{"compound": "U2Nb", "space_group": "P6/mmm", "method": "rMS-RPBEl", "density of states within about 0.2 eV of the Fermi level [states/eV per atom]": 1.477, "mean Fermi velocity [10⁵ m/s]": 2.396}
{"compound": "Mn2SeTe", "space_group": "Pmmn", "system": "on the lattice of Cd2SeTe", "method": "DFT-r2SCAN", "mean distance to the nearest neighbour [Å]": 2.864, "mean distance from the Mn site to its 6 nearest neighbours [Å]": 2.952}
{"compound": "HfSe3", "space_group": "P21/m", "system": "-1% uniaxial strain along [100]", "experimental value": "unstrained HfSe3 (ZrSe3 type, P21/m): optical gap = 1.02 eV (diffuse reflectance spectroscopy)", "method": "HSE06+D3", "calculated band gap [eV]": 0.94}
{"compound": "intermetallic Mn7Ni", "space_group": "Im-3m", "method": "PET-OMat-S (machine-learned potential)", "lowest optical phonon at the zone centre (negative if imaginary) [cm⁻¹]": -61.30}
{"compound": "IrCu4Ag", "space_group": "P3m1", "method": "DFT (LDA)", "volume [Å³ per atom]": 12.5}
{"compound": "ScCu3P2 (scandium copper phosphide)", "space_group": "P-3m1", "method": "DFT-HSE06", "formation energy [eV per atom]": -0.61}
{"compound": "BaLuAgS3 (barium lutetium silver sulfide)", "space_group": "Cmcm", "system": "biaxially strained by -1% in the (001) plane", "method": "DFT-HSE06", "calculated band gap [eV]": 2.52}
{"compound": "intermetallic CoPt3", "space_group": "I4/mmm", "experimental value": "Co0.25Pt0.75 (Pm-3m): saturation moment per atom = 0.7 μB", "method": "DFT-r2SCAN", "net magnetic moment [μB per atom]": 0.77}
{"compound": "KrF3", "space_group": "P21/c", "system": "at 1.5 GPa", "method": "GW (G0W0 from PBEsol)", "calculated band gap [eV]": 6.08}
{"compound": "CsCNS", "space_group": "Pbcm", "method": "DFT-r2SCAN", "mean electron effective mass [electron masses]": 1.01}
{"compound": "intermetallic ZnCu7", "space_group": "Fm-3m", "method": "DFT-r2SCAN", "calculated band gap [eV]": 0.00}
{"compound": "BaFeTeO6", "space_group": "P312", "method": "WC", "largest spin moment on one atom [μB]": 1.772}
{"compound": "GaTaO4 (gallium tantalum oxide)", "space_group": "P1", "method": "DFT-PBEsol", "mean electron effective mass [electron masses]": 2.68}
{"compound": "La3Y2LuO9 (lanthanum yttrium lutetium oxide)", "space_group": "P3m1", "system": "biaxially strained by -0.75% in the (10-10) plane", "method": "DFT-PBEsol", "energy relative to the unstrained cell [meV/atom]": 0.581, "mean in-plane stress, positive in tension [GPa]": -0.748}
{"compound": "Ti2Fe2In", "space_group": "P4/mbm", "method": "DFT-r2SCAN", "remark": "doubtful", "volume [Å³ per atom]": 15.6}
{"compound": "VBa2O3H", "space_group": "Immm", "system": "at 3 GPa", "method": "DFT-HSE06", "longest distance from V to its first shell of neighbours [Å]": 1.991, "change in volume [%]": -2.803}
{"compound": "YCl3", "space_group": "Pmmn", "method": "DFT-r2SCAN", "calculated band gap [eV]": 4.06}
{"compound": "Cd2InBiO6 (cadmium indium bismuth oxide)", "space_group": "R3", "method": "SevenNet-0 (machine-learned potential)", "formation energy [eV per atom]": -1.14}
{"compound": "ordered SnTiS1.5Te2.5", "space_group": "P3m1", "method": "DFT-r2SCAN", "density of states within about 0.4 eV of the Fermi level [states/eV per atom]": 0.534}
{"compound": "Cd2Ge2Sb3P", "space_group": "C2", "method": "DFT-PBEsol", "formation energy [eV per atom]": 0.04}
{"compound": "ScZr2NbC4", "space_group": "P-1", "method": "DFT-HSE06", "density of states within about 0.4 eV of the Fermi level [states/eV per atom]": 0.117}
{"compound": "TlBa2PCl2", "space_group": "P-6m2", "system": "biaxially strained by +4.5% in the (0001) plane", "method": "HSE06@PBE", "calculated smallest direct gap [eV]": 1.000}
{"compound": "C3H12BN", "space_group": "R3m", "system": "at 3 GPa", "method": "r2SCAN+D3(BJ)", "volume [Å³ per atom]": 6.5}
{"compound": "intermetallic W5Mo", "space_group": "P4/mmm", "method": "DFT-HSE06", "density of states within about 0.2 eV of the Fermi level [states/eV per atom]": 0.360}
{"compound": "Ti2Si2O7", "space_group": "C2/m", "method": "DFT-HSE06", "net magnetic moment [μB per atom]": 0.18}
{"compound": "intermetallic Mn2Fe3Al4", "space_group": "P-3m1", "system": "at 4 GPa", "method": "DFT-PBEsol", "lattice constant a [Å]": 4.044, "lattice constant c [Å]": 7.353, "density [g/cm³]": 6.144, "mean distance to the nearest neighbour [Å]": 2.374, "shortest distance from Al to its first shell of neighbours [Å]": 2.397, "longest distance from Al to its first shell of neighbours [Å]": 2.862}
{"compound": "YAlCl6", "space_group": "C2", "method": "r2SCAN+D3(BJ)", "remark": "doubtful", "hole mass (harmonic mean over directions) [m_e]": 1.925}
{"compound": "intermetallic Y3Ru2In", "space_group": "P4/mmm", "system": "uniaxial [100] strain of -1%", "method": "DFT-PBEsol", "volume [Å³ per atom]": 21.2}
{"compound": "anti-K2NiF4-type Bi2Ca4O", "method": "DFT-PBEsol", "volume [Å³ per atom]": 25.8}
{"compound": "PbHgSe2 (lead mercury selenide)", "space_group": "I-42d", "system": "using the CdHgSe2 cell parameters", "method": "evGW0@r2SCAN", "calculated band gap [eV]": 1.37}
{"compound": "LaPdMnGe2 (lanthanum palladium manganese germanide)", "space_group": "I-4m2", "system": "up-up-down magnetic order", "method": "WC", "remark": "doubtful", "energy relative to the parallel start [meV per Mn atom]": 19.95}
{"compound": "TiNbSb (titanium niobium antimonide)", "space_group": "I4/mmm", "method": "PET-OMat-S (machine-learned potential)", "lowest optical phonon at the zone centre (negative if imaginary) [cm⁻¹]": 91.27}